Calculated properties

With SCAN+rVV10, we obtain for cubic aluminium vanadate [F-43m, cubic] a calculated smallest direct gap of 3.931 eV. With MEAM (force field), we obtain for tetragonal Ni2FeMn3 [P4/mmm, tetragonal] (under biaxial strain of +1.5% in the (110) plane) an E(ε) − E(0) of 4.640 meV per atom and an average in-plane stress (tensile positive) of 4.079 GPa. Calculations on cubic TiS2 [Fd-3m] with GGA-PBEsol yield a formation energy from the elements of -1.34 eV atom⁻¹. Measurements on TiS2 (P-3m1) find a formation enthalpy of -407 kJ/mol, or -1.406 eV/atom (powder, thermochemical tables of Kubaschewski et al.). With HISS, we obtain for Cd2MnSe3 [P63mc] (remark: not the ground state) a calculated energy band gap of 1.91 eV. Calculations on SnSiP2 [I-42d] with r²SCAN yield a lowest optical phonon frequency at Γ (imaginary shown as negative) of 60.37 1/cm. Calculations on Ni2Si [Fm-3m] (on the lattice of Ir2Si) with LAK yield a density of states within about 0.2 eV of the Fermi energy of 0.498 states/eV per atom, a Fermi velocity averaged over the Fermi surface of 5.709 10⁵ m/s, a near-EF spin polarization of 37.06 % and a maximum site-projected spin moment of 0.251 μB. Calculations on tetragonal Al4Pt5W [P4/mmm, tetragonal] with LDA yield a density of states within about 0.2 eV of the Fermi energy of 0.531 states/eV per atom. Calculations on cubic PtTiSi [F-43m, cubic] (under biaxial strain of +1% in the (110) plane) with PBEsol on HSE06 bands+SOC yield a hole mobility μh at 300 K (averaged over directions) of 89.42 cm2/V·s, a mean in-plane hole mobility at 300 K (plane of strain) of 61.09 cm2/V·s and a hole mobility μ⊥ at 300 K (perpendicular to the strain plane) of 146.1 cm2/V·s. With r²SCAN+SOC, we obtain for rhombohedral ZnAuSr2 [R3m, rhombohedral] a density of states within about 0.2 eV of the Fermi energy of 0.711 states/eV per atom and a Fermi velocity averaged over the Fermi surface of 4.887 10⁵ m/s. With PET-MAD-S 1.6 (machine-learned potential), we obtain for monoclinic Ag2CuAu3 [C2/m, monoclinic] ([010] axis strained uniaxially by +1.5%) an E(ε) − E(0) of 0.436 meV per atom and a uniaxial stress σ (positive in tension) of 0.597 GPa. Calculations on cubic AuRb2Cl [Fm-3m, cubic] with LDA yield an average volume per atom of 29.0 A^3/atom. With GGA-PBEsol, we obtain for cubic AlBaF6 [Fm-3m, cubic] (remark: without LO-TO splitting) a top zone-centre optical mode of 568 1/cm. Calculations on Fr2NaInF6 [Fm-3m] with LDA+SOC yield a lowest optical phonon frequency at Γ (imaginary shown as negative) of 62.40 1/cm. With SevenNet-l3i5 (machine-learned potential), we obtain for W2NbMo [P-1] a Voigt–Reuss–Hill shear modulus of 63.89 GPa, a Hill-averaged Young's modulus of 177.1 GPa, a maximum zone-centre vibrational frequency of the computational cell of 215.2 1/cm, an excess enthalpy over a mechanical mixture of P21/m WMo and P21/m WNb of -2.203 meV per atom, a Poisson's ratio from the Hill-averaged bulk and shear moduli of 0.386 and a vL (polycrystal) of 4.956 km s⁻¹. Calculations on zinc-blende ZnSe (at p = 0.5 GPa) with Stillinger-Weber (force field) (remark: without LO-TO splitting) yield a top zone-centre optical mode of 340 1/cm. In experiments on ZnSe (zinc blende, F-43m) at ambient pressure, the highest zone-centre phonon is 205 cm⁻¹ (powder, 300 K, Raman scattering). With GGA-PBEsol, we obtain for tetragonal Al3PtSr [I4mm, tetragonal] a bulk resistivity at room temperature of 14.9 μΩ cm. Calculations on rhombohedral ordered ZnSe0.8Te0.2 [R3m, rhombohedral] with r²SCAN yield a crystal density of 5.360 g/cc, an average distance from each atom to its closest neighbor of 2.467 Å, a length of lattice vector a of 4.073 Å, a c-axis length of 49.84 Å and an avg. NN distance at the Zn site (4 neighbors) of 2.495 Å. With GW (G0W0 from r²SCAN), we obtain for rhombohedral Cd3BeS2Se2 [R3m, rhombohedral] ((10-10)-plane biaxial strain: +1%, cell clamped out of plane) a calculated energy band gap of 1.83 eV. Calculations on tetragonal Ag3NbMg2 [P4/mmm, tetragonal] with r²SCAN (remark: doubtful) yield an electron-phonon coupling constant λ of 0.412. Calculations on rhombohedral cesium lead tribromide [R-3c, rhombohedral] (under biaxial strain of +3% in the (0001) plane) with r²SCAN yield a lowest optical phonon frequency at Γ (imaginary shown as negative) of 12.51 1/cm. Calculations on orthorhombic nickel ditelluride [Pnnm, orthorhombic] with GGA-PBEsol yield a lowest optical phonon frequency at Γ (imaginary shown as negative) of 62.99 1/cm. Calculations on rhombohedral Al2GaB2P5 [R3m, rhombohedral] (at the lattice parameters of GaAl2B2As5) with r²SCAN yield a lowest optical phonon frequency at Γ (imaginary shown as negative) of 78.53 1/cm. Calculations on NaBeP [P-6m2] with AM05 (remark: without LO-TO splitting) yield a top zone-centre optical mode of 657 1/cm. With r²SCAN, we obtain for tetragonal AlCuNi2 [P4/mmm, tetragonal] a density of states within about 0.2 eV of the Fermi energy of 0.259 states/eV per atom, a Fermi velocity averaged over the Fermi surface of 4.555 10⁵ m/s, a direction-averaged Drude plasma frequency of 4.054 eV, an intraband plasma frequency ωp (E ∥ ab) of 3.495 eV, a c-axis Drude plasma frequency of 4.987 eV and a mean ρ0 × λ over crystal directions of 18.14 10⁻¹⁶ Ω m².